{"formula": "ordered PtGe₀.₅Si₀.₅(010)", "sg": "Pmc2₁", "case": "18.2 Å thick", "xc": "DFT (PBE)", "workfunction [eV]": 4.61}
{"formula": "TiMoSe₄ (titanium molybdenum selenide)", "sg": "Pmma", "case": "2D sheet, 4 monolayers", "xc": "DFT-LDA", "DOS within ~0.2 eV of EF [states/eV per atom]": 0.593}
{"formula": "Mg₄GeSiO₈", "sg": "P3m1", "case": "neutral missing Mg atom (V_Mg) (site 2 of 2), supercell of 28 atoms", "xc": "DFT (PBE)", "net μ_spin per cell [μB]": 2, "maximum site-projected spin moment [μB]": 0.296}
{"formula": "β-HgS(110)", "case": "8.3 Å thick", "xc": "r2SCAN meta-GGA", "electron affinity [eV]": 4.78}
{"formula": "ThIr₃B₂ (thorium iridium boride)", "sg": "P6/mmm", "xc": "optB88-vdW", "DOS within ~0.4 eV of EF [states/eV per atom]": 0.375}
{"formula": "TiNiSi₂ (titanium nickel silicide)", "sg": "Pmn2₁", "case": "(100) surface plane, 3.8 Å thick", "xc": "DFT (PBEsol)", "workfunction [eV]": 4.56}
{"formula": "Ga₃P₂Sb", "sg": "Imm2", "xc": "PET-OMat-S (machine-learned potential)", "volume per atom [A^3/atom]": 23.6}
{"formula": "rhombohedral Bi₂Se₃", "case": "2D sheet, 1-layer", "lab value": "Bi2Se3 (tetradymite-type layered, R-3m): optical gap = 0.63 eV (few layers, film, 3 layers, optical absorption)", "xc": "r2SCAN+rVV10", "computed energy band gap [eV]": 1.25}